Computed values

crystal  space group  system  method  volume per atom [A^3/atom]  measured
HgPbSTe  P4/mmm  -  r²SCAN+SOC  27.8  -
As3Ga2In4Sb3  P-4m2  under uniaxial strain of +3% in the [110] direction  PBE  31.2  -
Cs2F6NaNi  Fm-3m  -  SevenNet-l3i5 (machine-learned potential)  17.0  -
ordered Mg0.5Zn0.5Te  P-4m2  under biaxial strain of +1.6% in the (110) plane  PBE  32.3  -
cubic perovskite BaO3V  -  -  MACE-MPA-0 (machine-learned potential)  12.9  -
B2CLaRh2  I4/mmm  -  PBE  13.1  -
GaInS3  R32  -  MACE-MPA-0 (machine-learned potential)  20.7  -
cuprite (Cu2O)  -  under uniaxial strain of +3% in the [111] direction  PBE+D3  13.2  unstrained Cu2O (Pn-3m): volume = 12.96 Å³/atom (diffraction)
FeMnTiV  P4mm  -  PET-OMat-S (machine-learned potential)  12.4  -
Li3Pb  Fm-3m  -  PBEsol  18.1  volume = 18.69 Å³/atom (diffraction)
Fe4GeO7  P3  -  PBE+U  11.3  -
N6Nb2Ta2TiW  P-6  -  PBE  11.2  -
Al7Au3Lu  R-3c  under uniaxial strain of +1% in the [11-20] direction  PBE  18.1  unstrained Al7Au3Lu (R-3c): volume = 17.52 Å³/atom (diffraction)
rutile O2Sn  -  at 12 GPa  PBEsol  11.6  O2Sn (P42/mnm) at ambient pressure: volume = 11.92 Å³/atom (diffraction)
zincblende CdTe  F-43m  -  Stillinger-Weber (force field)  34.0  volume = 34.01 Å³/atom (diffraction)
InS  Pnnm  under biaxial strain of +2.4% in the (100) plane  PBE  26.0  unstrained InS (Pnnm): volume = 23.29 Å³/atom (diffraction)
O8PbSn3  Cmmm  -  MACE-MPA-0 (machine-learned potential)  13.1  -
Sr2CrPbO6  Fm-3m  -  PBEsol  12.9  -
Br2K2Na2O  I4/mmm  -  PBE+D3(BJ)  27.6  -
ordered GaAs0.75P0.25  Cm  -  PET-MAD-S 1.6 (machine-learned potential)  22.2  -
I3Li6N  I4/m  -  r2SCAN  21.6  -
AlN3Sc2  C2/c  -  PET-MAD-S 1.6 (machine-learned potential)  10.4  -
F3In  R-3c  -  SevenNet-l3i5 (machine-learned potential)  16.0  volume = 15.19 Å³/atom (diffraction)
wurtzite BP  -  under uniaxial strain of +1.5% in the [11-20] direction  GFN1-xTB (tight binding)  12.1  unstrained BP (F-43m): volume = 11.68 Å³/atom (diffraction)